Simulation summary

TiSi$_2$, (010)-cut slab, about 10 Å thick, with Ge for the outermost Si by DFT-PBE → calculated VBM–CBM gap 0.0 eV
ZnMgO$_2$ (P4/mmm) by PBEsol+D3(BJ) → volume per atom 9 Å3/atom
CsK3Se5S (P1) by DFT-PBEsol → crystallographic density D$_x$ 3.731 g/cm3, average nearest-neighbor distance ⟨d$_{NN}$⟩ 2.733 Å, lattice parameter a 6.436 Å, unit-cell parameter b 6.519 Å, unit-cell parameter c 7.582 Å, average distance from Se to the nearest atom 2.378 Å
AlBN2 (Pmc21), (010) surface, 15.0 Å film by HSE06@PBE → electron affinity χ 2.9 eV
Fe4Co (I4/m), (110) surface, 4.5 Å film by PET-OMat-S (machine-learned potential) → E$_{surf}$ 2.6 J/m2
SiGe$_2$N$_4$ (P2$_1$/m), (010) slab, 4.5 Å film by DFT (LDA) (remark: doubtful: it includes the strain energy of another functional's geometry) → E$_{surf}$ 2.7 J/m2
ZrTiNTe$_2$, nanosheet by DFT-PBEsol (remark: doubtful) → electron work function 4.5 eV
GaInSb$_2$ (R3m), $\mathrm{Te_{Sb}}$ defect (next to 4 In), 25% Te by DFT-r2SCAN → lattice parameter a 4.495 Å, unit-cell parameter c 45.97 Å, avg. dopant–NN distance (4 neighbors) 2.948 Å, lattice volume change on a per-atom basis 4.638 %
Rb$_2$SiBrI$_5$ (I4mm), (100) slab, 7.9 Å film by CHGNet 0.3.0 (machine-learned potential) → E$_{surf}$ 0.0 J/m2
WTiZr$_2$Hf$_2$N$_6$ (C2) by SevenNet-0 (machine-learned potential) → maximum phonon frequency at Γ (simulation cell) 476.5 1/cm, energy relative to the composition-weighted average of HfZrTiN$_3$ and HfZrWN$_3$ in their Imm2 forms 3.712 meV per atom
SnGeS$_3$ (P2$_1$/c) by DFT-PBEsol → calculated VBM–CBM gap 1.2 eV [measured: band gap 2.23 eV]
Sn$_3$AgAu$_2$ (P$\bar{6}$m2) by DFT-r2SCAN → crystallographic density D$_x$ 10.32 g/cm3, average nearest-neighbor distance ⟨d$_{NN}$⟩ 2.825 Å, lattice parameter a 4.362 Å, unit-cell parameter c 16.76 Å, average distance from Ag to its 8 nearest neighbors 2.865 Å